First-principles data

Crystal & Space group & System & Functional & Remark & Result & experiment \\
\hline
ordered In0.5Al0.5P0.75As0.25 & Pm & Se substituting for As, 1/4 substitution & AM05 & doubtful: it includes the strain energy of another functional's geometry & substitution energy 0.05 eV & - \\
PbSn4Se5 & I4/mmm & - & LDA & - & elastic constant C44 20.17 GPa; Poisson's ratio (Hill average) 0.257; longitudinal speed of sound in a polycrystal 3.919 km/s; transverse speed of sound in a polycrystal 2.241 km/s; elastic Debye temperature 250.6 K & - \\
ZrSi5N8 & I-4 & vanadium substituting for Si (site 1 of 2), 1/10 substitution & WC & doubtful: it includes the strain energy of another functional's geometry & substitution energy 1.12 eV & - \\
WO2 & - & film with its surfaces parallel to the (100) planes, thickness: approx. 10 Å & PBE & - & lattice constant a 2.702 Å; lattice constant b 4.992 Å; mean distance to the nearest neighbour 1.941 Å; height between the outermost atoms 10.08 Å & - \\
CrBr3 & - & ultrathin sheet & PBEsol & - & largest spin moment on one atom 2.767 μB & - \\
VTaO4 & Cmmm & (010) face, film 6.7 angstroms in thickness & PBE & - & mean distance to the nearest neighbour 1.950 Å; distance between the film's outermost nuclei 6.153 Å; shortest distance between two atoms 1.907 Å & - \\
Ti2InN MAX phase & - & Pb substituting for In, 1/8 substitution & WC & doubtful: it includes the strain energy of another functional's geometry & substitution energy 0.68 eV & - \\
ordered Al0.75Ga0.25N & Pm-3m & - & PET-OMat-S (machine-learned potential) & - & volume 8.8 Å³ per atom & - \\
ordered AlSe0.25S0.75 & P3m1 & neutral S vacancy (site 1 of 3), supercell of 32 atoms & PBE+D3(BJ) & - & mean outward shift of the defect site's first shell of neighbours -0.203 Å; largest shift of a host atom 0.206 Å & - \\
Zn2STe & P3m1 & - & Stillinger-Weber (force field) & - & elastic constant C44 28.08 GPa & - \\
Zr3Ta2C5 & R-3m & (100) face, film 8.4 angstroms in thickness & r²SCAN & - & work function 4.66 eV & - \\
B2 TiZn & Pm-3m & (110) surface, 4.4 Å film & PBEsol & doubtful & mean distance to the nearest neighbour 2.604 Å; shortest distance between two atoms 2.554 Å & - \\
zinc-blende ZnS & F-43m & (110) face, film 7.6 angstroms in thickness & PBE0@PBE & - & electron affinity 2.86 eV & electron affinity 3.8 eV ((110) face, photoemission ionisation energy minus band gap) \\
GeBi4Te7 & P-3m1 & neutral Te vacancy (site 4 of 4), supercell of 36 atoms & rVV10 & - & mean outward shift of the defect site's first shell of neighbours -0.200 Å; largest shift of a host atom 0.206 Å & - \\
AlGaN2 & P-4m2 & (100) surface, 14.1 Å film & PBE0 & - & electron affinity 2.64 eV & - \\
Mn2Sb & P4/nmm & (100) face, film 7.7 angstroms in thickness & PBEsol & not the ground state; doubtful: the cells may differ in a second way, such as a distortion that only some of them made, so their differences needn't come from the stated change & surface energy 1.38 J/m² & - \\
ordered Sn0.5Ge0.5Se0.75S1.25 & - & ultrathin sheet & PBEsol & doubtful & ionization potential 6.20 eV & - \\
K2MnF4 & I4/mmm & (001) face, film 19.7 angstroms in thickness & LDA & - & ionization potential 2.37 eV & - \\
body-centered cubic V & - & - & PBE & - & lattice constant a 2.997 Å; density 6.282 g/cm³; mean distance to the nearest neighbour 2.596 Å; mean distance from V to its 8 nearest neighbours 2.596 Å & a = 3.03 Å (bcc), density 6.1 g/cm³ (bcc) \\
ordered In0.5Ga0.25Al0.25P & R3m & neutral P vacancy (next to 1 Ga and 3 In), 32 atoms per supercell, pure elements as reference & PBE & - & defect formation energy 2.21 eV & - \\
TaInS2 & P-6m2 & (11-20) surface, 4.9 Å film & PBE & - & calculated band gap 0.00 eV & - \\
α-MoGe2 & - & (001) face, film 17.1 angstroms in thickness & PET-MAD-S 1.6 (machine-learned potential) & - & surface energy 2.54 J/m² & - \\
LaSc2S3 & Immm & - & AM05 & doubtful: it includes the strain energy of another functional's geometry & energy of formation -1.90 eV per atom & - \\
alpha-GeSe & Pnma & ultrathin sheet, 4-layer & rev-vdW-DF2 & - & electron affinity 3.90 eV & GeSe (Pnma): electron affinity 4.27 eV (ionisation energy less the band gap) \\
ordered Hg0.5Zn0.5Se0.5Te0.5 & P3m1 & neutral native Hg interstitial, supercell of 36 atoms & r²SCAN & - & largest shift of a host atom 0.222 Å & - \\
Cu4ZrPd3 & Im-3m & - & EAM (force field) & doubtful: the cell and its end members may not have kept one structure & energy of mixing from CuZr and CuPd in the Pm-3m structure -93.28 meV/atom & - \\
In3Al4P3As4 & R3m & - & PBEsol & - & lattice constant a 4.083 Å; lattice constant c 69.60 Å & - \\
CuPt-ordered Ga2PAs & R3m & neutral Ga-on-P antisite, 28-atom cell, from the pure elements & LDA & doubtful: it includes the strain energy of another functional's geometry & defect formation energy 2.31 eV & - \\
rutile GeO2 & - & (001) face, film 8.7 angstroms in thickness & PBEsol & - & electron affinity 6.62 eV & - \\
body-centered cubic Rb & - & - & PBEsol & - & calculated band gap 0.00 eV & band gap 0 eV (a metal, no gap) \\
Co2CuAl & - & film with its surfaces parallel to the (001) planes, around 8 Å in thickness, indices relative to the ordered structure's axes & LDA (VWN) & - & density of states within about 0.2 eV of the Fermi level 1.137 states/eV per atom; spin polarisation near the Fermi level -46.10 %; largest spin moment on one atom 1.295 μB & - \\
Zr2CSn MAX phase & - & Ga substituting for Sn, doped with 25% gallium & PBE & - & density of states within about 0.4 eV of the Fermi level 0.356 states/eV per atom & - \\